Calculated properties

compound  symmetry  system  theory  ΔE_f [eV/atom]  measured
CsCl-type RhSc  -  -  r2SCAN  -1.08  formation enthalpy = -189 kJ/mol
chromium(III) tantalate  No. 109  -  r2SCAN  -2.83  -
PdAcSi  No. 194  -  r2SCAN  -0.93  -
AlIn15Sc16O48  No. 146  -  r2SCANh  -2.88  -
ZnSr15Ge16O48  No. 107  spin-unpolarized  r2SCANh  -2.38  -
Ir3W2B5  No. 187  -  r2SCAN  -0.13  -
Sc3P2Se  No. 164  -  r2SCAN  -1.81  -
La5Ge3N  No. 140  -  r2SCAN+rVV10  -1.09  -
ZnPt3O6  Cmmm  -  r2SCAN  -0.85  -
OsTa  No. 221  -  r2SCAN  -0.26  -
GaBa2N  No. 63  -  r2SCAN  -0.42  -
RhLaGe3  No. 107  -  PBEsol  -0.82  -
Sr5As2P6  No. 12  -  r2SCAN+rVV10  -1.05  -
AgSi29N40  P1  -  r2SCAN  -1.13  -
stannite Cu2ZnGeS4  I-42m  -  r2SCAN+rVV10  -0.56  -
Ir2Zr7Te2  No. 44  -  r2SCAN  -0.79  -
Ca2Pt2Si  Fdd2  -  r2SCAN  -1.09  -
ZnCu2Ce2  No. 12  -  r2SCAN  -0.18  -
CuLaTeS  No. 14  -  r2SCANh  -1.58  -
FeSi-type ruthenium monosilicide  -  -  r2SCAN+rVV10  -0.67  RuSi (phase not stated): formation enthalpy = -15.9 kcal/mol (298 K)
YMn2B6  Immm  -  r2SCAN  -0.57  -
Sn3CuTi5  No. 193  -  r2SCAN  -0.38  -
Ir4Ca3Si4  No. 217  -  r2SCAN  -0.97  -
Ga3VTi4  No. 139  -  r2SCAN  -0.43  -
CuAu-ordered copper indium ditelluride  No. 115  -  r2SCAN+rVV10  -0.33  CuInTe2 (I-42d): formation enthalpy = -107.1 kJ/mol
Al2Cd2O5  No. 160  -  r2SCAN  -2.16  -
Al2Mo3N  No. 213  -  r2SCAN  -0.32  -
CuNi4La2Ge3  No. 99  -  r2SCAN  -0.54  -
Sr5O4  I4/m  -  r2SCAN  -2.56  -
G-phase Ni16Ti6Si7  -  -  PBEsol  -0.77  -
Cr5N6  No. 193  -  r2SCAN  -0.57  -
CuAu-ordered Ga2AsP  No. 115  -  r2SCAN+rVV10  -0.47  -